Li8As2Te (Immm) was studied in r²SCAN, where its formation energy per atom equals -0.89 eV atom⁻¹.
Er2Ni2Sn (P4/mbm) was studied in GGA-PBEsol, where its formation energy per atom equals -0.64 eV atom⁻¹.
tetragonal Th2NiC2 (No. 139) was studied in r²SCAN+rVV10, where its formation energy per atom equals -0.47 eV atom⁻¹.
Within r²SCAN, triclinic AgSnF6 (No. 2) is found to have a formation energy per atom of -2.17 eV atom⁻¹.
orthorhombic Y5As4Te (No. 71) was studied in r²SCAN+rVV10, where its formation energy per atom equals -1.81 eV atom⁻¹.
wolframite-type MnMoO4 (P2/c) was studied in r²SCANh, where its formation energy per atom equals -2.17 eV atom⁻¹. Experimentally, MnMoO4 (C2/m) has a formation enthalpy of -284.8 kcal/mol (298 K, solution calorimetry).
Co2(CO3)(OH)2 (P21/c) was studied in r²SCAN+U, where its formation energy per atom equals -1.35 eV atom⁻¹.
Within r²SCAN, cubic hafnium monosulfide (No. 225) is found to have a formation energy per atom of -1.24 eV atom⁻¹.
Within r²SCAN+rVV10, tetragonal Cu3BS4 (No. 121) is found to have a formation energy per atom of -0.42 eV atom⁻¹.
hexagonal CuAs (No. 194) was studied in r²SCAN, where its formation energy per atom equals 0.06 eV atom⁻¹.
Within HSE06, tetragonal Cu2BeSnSe4 (No. 82) is found to have a formation energy per atom of -0.54 eV atom⁻¹.
tetradymite Bi2Te2S was studied in r²SCAN+rVV10, where its formation energy per atom equals -0.34 eV atom⁻¹.
orthorhombic SrRhP (No. 62) was studied in r²SCAN+rVV10, where its formation energy per atom equals -1.03 eV atom⁻¹.
orthorhombic Zr5Si2As2 (No. 64) was studied in r²SCAN, where its formation energy per atom equals -1.14 eV atom⁻¹.
tetragonal RaSr3Zr4O12 (No. 107) was studied in r²SCANh, where its formation energy per atom equals -3.56 eV atom⁻¹.
triclinic Ca5Ge3O11 (No. 2) was studied in r²SCAN, where its formation energy per atom equals -2.72 eV atom⁻¹.
Within r²SCAN+rVV10, cubic K4MgCl6 (No. 229) is found to have a formation energy per atom of -2.23 eV atom⁻¹.
triclinic Sr16Cu8O23 (No. 2) was studied in r²SCAN+U, where its formation energy per atom equals -2.37 eV atom⁻¹.
Within r²SCAN, hexagonal niobium disilicide is found to have a formation energy per atom of -0.53 eV atom⁻¹. Measurements on it find a formation enthalpy of -32.1 kcal/mol (298 K).
Within HSE06, monoclinic GaAlO3 (No. 12) is found to have a formation energy per atom of -2.56 eV atom⁻¹.
Within r²SCAN, tetragonal NbPd5Ag2 (No. 139) is found to have a formation energy per atom of -0.28 eV atom⁻¹.
Within r²SCAN+rVV10, Ag3Hg2In3Te8 (P-4) is found to have a formation energy per atom of -0.28 eV atom⁻¹.
Within r²SCAN+rVV10, HgCd4S5 (R3m) is found to have a formation energy per atom of -0.67 eV atom⁻¹.
tetragonal La3In4Ge (No. 140) was studied in r²SCAN+rVV10, where its formation energy per atom equals -0.74 eV atom⁻¹.
tetragonal MgCdZn2S4 (No. 121) was studied in r²SCANh, where its formation energy per atom equals -1.13 eV atom⁻¹.
Ag2ZnGeTe4 (I-4) was studied in r²SCAN+rVV10, where its formation energy per atom equals -0.18 eV atom⁻¹.
rhombohedral Ni2GaSbO6 (No. 146) was studied in r²SCAN+U, where its formation energy per atom equals -1.62 eV atom⁻¹.
Within r²SCAN+rVV10, hexagonal HfMoP (No. 189) is found to have a formation energy per atom of -1.06 eV atom⁻¹.
trigonal Pd2In3 (No. 164) was studied in r²SCAN+rVV10, where its formation energy per atom equals -0.56 eV atom⁻¹. When Pd2In3 (P-3m1) is measured, the formation enthalpy is -276.2 kJ/mol (powder, 320 K, liquid-tin solution calorimetry).
Within r²SCAN, B1 lanthanum monosulfide is found to have a formation energy per atom of -2.44 eV atom⁻¹. Experimentally, it has a formation enthalpy of -456 kJ/mol (298 K).
Within r²SCAN, tetragonal Ti2Ni2In (No. 136) is found to have a formation energy per atom of -0.44 eV atom⁻¹.
tetragonal Ga2TeSe2 (No. 109) was studied in r²SCANh, where its formation energy per atom equals -0.66 eV atom⁻¹.